the lithium cobalt tantalum oxide Li2Co3TaO8 (space group R-3m) (uniaxial [0001] strain of -2%) was studied in DFT (PBE), where its me* equals 1.09 m_e.
Within DFT (PBEsol), the tungsten molybdenum nitride WMoN2 (space group P3m1) is found to have a DOS within ~0.4 eV of EF of 0.399 states/eV per atom.
Within SevenNet-l3i5 (machine-learned potential), the chromium manganese iron boride Cr4MnFeB4 (space group P4/m) is found to have a polycrystalline shear modulus in the Voigt-Reuss-Hill approximation of 143.3 GPa, an isotropic Young's modulus in the Voigt–Reuss–Hill (VRH) scheme of 371.0 GPa, an elastic stiffness constant C11 of 443.7 GPa, an elastic stiffness constant C12 of 191.1 GPa, an elastic stiffness constant C13 of 253.8 GPa and an elastic stiffness constant C33 of 425.3 GPa.
the zinc cadmium telluride ZnCdTe2 (space group P-4m2) (4.5 GPa) was studied in r2SCAN meta-GGA, where its relative change in volume ΔV/V0 equals -7.959 %.
Al4PAs3 (space group R3m) (+1.5% equibiaxial strain in (0001)) was studied in DFT (PBEsol), where its mean atomic volume equals 22.8 Å³/atom.
γ-Ni was studied in DFT (PBEsol), where its elastic stiffness constant C44 equals 145.8 GPa, its largest on-site spin moment equals 0.644 μ_B, its Poisson's ratio (Voigt–Reuss–Hill average) equals 0.300, its isotropic aggregate VP equals 6.228 km/s, its aggregate shear-wave velocity VS equals 3.332 km/s and its Debye temperature ΘD from the average sound velocity equals 507.9 K. In experiments on it, the C44 is 118.5 GPa (298 K), the ordered moment is 0.6 μB (fcc, for Ni, 0 K, neutron diffraction), the Poisson's ratio is 0.31 (fcc), the longitudinal speed of sound is 6.04 km/s (polycrystal, 295 K), the transverse speed of sound is 2.96 km/s (polycrystal, 293 K) and the Debye temperature is 390 K (bulk value).
A free-standing 2D crystal of thallium gallium sulfide TlGaS2 was studied in DFT (PBEsol), where its cell length a equals 3.732 Å, its average nearest-neighbor distance equals 2.464 Å, its z_max − z_min of the atomic positions equals 4.980 Å, its minimum first-shell distance around S equals 2.381 Å and its d_max from S to its first coordination shell equals 2.547 Å.
Within GW (G0W0 from PBE), the gallium aluminum nitride GaAl3N4 (space group P3m1) (uniaxial [0001] strain of -0.8%) is found to have a calculated Eg (direct) of 5.105 eV. When GaAl3N4 (alloy, P63mc) is measured, the band gap is 5.2 eV (film, doped, 295 K, photoluminescence).